DFT results

Calculations on the (001) orthorhombic WMo2 surface (Fmmm, #69) (20.2 Å thick) with PBEsol yield an electron work function of 4.6 eV.
When SiO2 (phase not stated) is measured, the electron affinity is 0.9 eV. With r²SCAN, we obtain for the (110) tetragonal SiO2 surface (I-4, #82) (6.3 Å thick) a CBM depth below vacuum of 4.5 eV.
Measurements on InAs (F-43m) find an electron affinity of 4.9 eV. With PBEsol, we obtain for the (10-10) wurtzite InAs surface (P6_3mc, #186) (14.9 Å thick) a CBM depth below vacuum of 4.5 eV.
Calculations on orthorhombic Mg2Zn2SnSiO8 (Imm2, #44) with PBEsol yield a Voigt–Reuss–Hill shear modulus of 61.97 GPa, a Young's modulus (Voigt–Reuss–Hill average) of 165.3 GPa, a maximum phonon frequency at Γ (simulation cell) of 763.0 cm^-1, a mixing enthalpy with respect to F-43m Mg4SnSiO8 and F-43m Zn4SnSiO8 of -4.840 meV per atom, a ν (Hill average) of 0.334 and a longitudinal wave speed cL in a polycrystal of 6.968 km/s.